{"compound": "CrIrTe", "space_group": "Cmcm", "system": "under 6 GPa pressure", "method": "SCAN+rVV10", "atomic volume [Å³ per atom]": 18}
{"compound": "Fe5Co2Ni", "space_group": "Cmm2", "system": "+1% uniaxial strain along [100]", "method": "EAM (force field)", "atomic volume [Å³ per atom]": 12}
{"compound": "ordered BBr1.5I1.5", "space_group": "Pm", "system": "under 2 GPa pressure", "method": "vdW-DF3-opt1", "atomic volume [Å³ per atom]": 29}
{"compound": "C2As2F12N2Te4", "space_group": "P2_1/c", "system": "under 1 GPa pressure", "method": "rVV10", "atomic volume [Å³ per atom]": 18}
{"compound": "TiAuZn2", "space_group": "P4/mmm", "method": "SCAN+rVV10", "atomic volume [Å³ per atom]": 15}
{"compound": "CdCrSi4O10", "space_group": "P4/ncc", "method": "DFT-PBEsol", "atomic volume [Å³ per atom]": 13}
{"compound": "Ta4RuFe3", "space_group": "P4/mmm", "method": "PET-OMat-S (machine-learned potential)", "atomic volume [Å³ per atom]": 15}
{"compound": "C6Cl4O2", "space_group": "P2_1/c", "system": "under biaxial strain of -1.5% in the (001) plane", "measured": "unstrained C6Cl4O2 (P21/c): volume 16.71 Å³/atom (123 K, diffraction)", "method": "r2SCAN+D3(BJ)", "atomic volume [Å³ per atom]": 16}
{"compound": "ScPd6Sb", "space_group": "P4/mmm", "system": "+2.4% biaxial strain in the (100) plane", "method": "SevenNet-l3i5 (machine-learned potential)", "atomic volume [Å³ per atom]": 17}
{"compound": "pyrochlore bismuth pyrostannate", "space_group": "Fd-3m", "system": "under biaxial strain of -1% in the (110) plane", "method": "DFT-r2SCAN", "atomic volume [Å³ per atom]": 14}
{"compound": "NiAg2CuO4", "space_group": "P2/m", "system": "under biaxial strain of +0.5% in the (001) plane", "method": "CHGNet 0.3.0 (machine-learned potential)", "atomic volume [Å³ per atom]": 12}
{"compound": "tetragonal BiOBr", "space_group": "P4/nmm", "measured": "volume 20.64 Å³/atom (diffraction)", "method": "PET-OMAD-S+D3(BJ) (machine-learned potential)", "remark": "doubtful: it relaxed to a cell whose proportions differ from the given one's by over 8%", "atomic volume [Å³ per atom]": 19}
{"compound": "PbB2Te4", "space_group": "I422", "method": "WC", "atomic volume [Å³ per atom]": 27}
{"compound": "Au5LaS4", "space_group": "P-1", "method": "DFT-PBEsol", "atomic volume [Å³ per atom]": 22}
{"compound": "Cu4Cd2HfSnS8", "space_group": "Amm2", "method": "DFT-PBEsol", "atomic volume [Å³ per atom]": 21}
{"compound": "Zn2Hg2SSe3", "space_group": "P3m1", "system": "under biaxial strain of +0.8% in the (0001) plane", "method": "DFT (LDA)", "atomic volume [Å³ per atom]": 24}